Calculated properties

B2 barium sulphide, at 6 GPa
functional: hybrid DFT (HSE06)
mean electron effective mass: 0.34 m_e

ordered Co₃PtSi₀.₅Ge₁.₅ [P3m1]
functional: DFT (LDA)
net magnetic moment: 0.00 μB/atom

ordered Mg₀.₂₅Zn₀.₇₅Se [P4̄m2]
functional: BLYP
hole mass (harmonic mean over directions): 0.385 m_e
shear modulus (Hill average): 24.27 GPa
Young's modulus (Hill average): 63.64 GPa
elastic constant C11: 92.57 GPa
elastic constant C12: 27.12 GPa

CaMgPH [R3̄m]
functional: AM05
mean electron effective mass: 0.47 m_e

Nb₂Ni₂Zn₃ [C2/m]
functional: SevenNet-l3i5 (machine-learned potential)
volume: 14.4 Å³/atom

La2YMn4Sn4 [Immm], at 4 GPa
functional: DFT (PBEsol)
remark: not the ground state
volume: 20.9 Å³/atom

TiW₂Mn [P4/nmm]
functional: SevenNet-l3i5 (machine-learned potential)
remark: without LO-TO splitting
highest zone-center phonon frequency: 244 cm-1

Ta2FeSi2 [P4/mbm]
functional: DFT (r2SCAN)
shear modulus (Hill average): 129.2 GPa
Young's modulus (Hill average): 326.5 GPa
elastic constant C11: 374.8 GPa
elastic constant C12: 180.5 GPa
elastic constant C13: 150.2 GPa
elastic constant C33: 362.8 GPa

NdNiAl₂ [Cmcm], -1% uniaxial strain along [001]
functional: DFT (PBEsol)
remark: doubtful: the cells may be in different spin or electronic states, so their differences needn't come from the stated change
mean transverse strain: 0.447 %

L10 RhMn [P4/mmm], on the lattice of PtMn
functional: MS2
density of states within about 0.4 eV of the Fermi level: 1.187 states/eV per atom
largest spin moment on one atom: 3.680 μB
observed: unstrained RhMn (tetragonal CuAu (L1_0) type, P4/mmm): ordered moment 2.3 μB (for Mn, 77 K, neutron diffraction)

Pt2Se3 [Cmcm]
functional: rev-vdW-DF2
formation energy: -0.17 eV/atom

ZrCu₈ [I4/mmm]
functional: DFT (r2SCAN)
calculated band gap: 0.00 eV

MoN [Pnma]
functional: SevenNet-0 (machine-learned potential)
volume: 10.3 Å³/atom
observed: MoN (P63mc): volume 10.01 Å³/atom (diffraction)

CuSnO2 [C2/m], -4.5% biaxial strain in the (010) plane
functional: r2SCAN+D3(BJ)
longest distance from O to its first shell of neighbours: 1.922 Å
strain normal to the (010) plane: 1.119 %

BiNiO₃ (bismuth nickelate) [R3m]
functional: optB88-vdW
density of states within about 0.2 eV of the Fermi level: 0.394 states/eV per atom
spin polarisation near the Fermi level: -19.66 %
largest spin moment on one atom: 0.214 μB
observed: BiNiO3 (P-1): ordered moment 1.76 μB (for Ni, 5 K, neutron powder diffraction)

Mg₃Cd₃S₄Se₂ [P3m1]
functional: DFT (PBEsol)
hole mass (harmonic mean over directions): 0.454 m_e
shear modulus (Hill average): 16.26 GPa
Young's modulus (Hill average): 44.46 GPa
elastic constant C11: 79.62 GPa
elastic constant C12: 47.74 GPa

ordered Zn₀.₂Cd₀.₂Hg₀.₆S₀.₄Te₀.₆ [Pm]
functional: SOGGA
formation energy: -0.24 eV/atom

Pd2PtNi5 [Cmmm]
functional: PBEsol+DMFT
largest lasting moment of a d shell in the paramagnet: 0.506 μB
largest instantaneous moment of a d shell: 1.057 μB
mass enhancement of the quasiparticles: 2.397

TiOCl (titanium(III) oxychloride) [Pmmn], -1.5% uniaxial strain along [010]
functional: rev-vdW-DF2
remark: doubtful: the average over energy may be far from the value at the Fermi level itself, and can even change the other way
density of states within about 0.2 eV of the Fermi level: 0.509 states/eV per atom

Na₄HF₃ [Pm3̄m]
functional: RPA@r2SCAN
formation energy: -2.30 eV/atom

NbNi3 [Pmmn], -3% uniaxial strain along [100], other dimensions held
functional: r2SCAN+rVV10
density of states within about 0.2 eV of the Fermi level: 0.600 states/eV per atom
energy relative to the unstrained cell: 14.25 meV/atom
uniaxial stress, positive in tension: -13.18 GPa

CdPb₂SnS₄ [C2/m]
functional: DFT (r2SCAN)
hole mass (harmonic mean over directions): 0.305 m_e
shear modulus (Hill average): 26.34 GPa
Young's modulus (Hill average): 68.96 GPa
Poisson's ratio (Hill average): 0.309
longitudinal speed of sound in a polycrystal: 3.815 km/s

Ga₆AlN₃As₄ [R3m]
functional: DFT (PBEsol)
density: 5.890 g/cm³
mean distance to the nearest neighbour: 2.420 Å
lattice constant a: 3.063 Å
lattice constant c: 81.93 Å
mean distance from the Ga site to its first shell of neighbours: 2.595 Å

ordered In₀.₇₅Ga₀.₂₅Se₀.₇₅S₀.₂₅ [Cm]
functional: DFT (LDA)
calculated band gap: 0.53 eV